HSE06 run on Ba3MgGe2 (Ibam) finished: theoretical band gap = 0.48 eV
LDA run on Hf₄AlC₂Se (No. 187), (112̄0) surface, slab thickness = 6.6 Å finished: theoretical band gap = 0.00 eV
HSE12 run on HfS₂Br₂ (No. 12), sheet, number of layers: 2 finished: theoretical band gap = 3.00 eV
HSE06 run on Ta2MoSi2 (P4/mbm), (100) surface, 13.1 Å film finished: theoretical band gap = 0.00 eV
PBEsol run on RbInSe₂ (No. 12) finished: theoretical band gap = 1.04 eV
r2SCAN run on La₂AgIn₃ (No. 156), (112̄0) surface, slab thickness = 4.9 Å finished: theoretical band gap = 0.00 eV
MS-PBEl run on ordered K₀.₂Na₀.₈I (No. 139) finished: theoretical band gap = 4.46 eV
r2SCAN run on alpha-ZrI₂ finished: theoretical band gap = 0.32 eV; vs measured: band gap 0.1 eV (α (β-MoTe2 type), approximate, electrical)
HISS run on Mn3B2 (P4/mbm), (101) surface, 6.4 Å film finished: theoretical band gap = 0.00 eV
HSE06 run on ordered In₀.₅Ga₀.₅Sb (No. 31), (100) surface, slab thickness = 11.1 Å finished: theoretical band gap = 1.09 eV; vs measured: bulk In0.5Ga0.5Sb (alloy, F-43m): band gap 0.43 eV
WC run on YScAs (P4/nmm), (101) surface, 10.8 Å film finished: theoretical band gap = 0.00 eV
PBEsol+DMFT run on CsScMnBr₆ (No. 149) finished: theoretical band gap = 2.96 eV
HSE06 run on V5Ge (Cmmm), (100) surface, 8.2 Å film finished: theoretical band gap = 0.00 eV
LDA run on cubic PdSe₂, (001) surface, slab thickness = 9.3 Å finished: theoretical band gap = 0.00 eV; vs measured: bulk PdSe2 (Pbca): band gap 0.4 eV (powder, resistivity)
HSE06 run on HCoOCl (P63mc), (11-20) surface, 8.2 Å film finished: theoretical band gap = 4.22 eV
HSE06 run on TaV₅C₄ (No. 12), (100) surface, slab thickness = 12.3 Å finished: theoretical band gap = 0.00 eV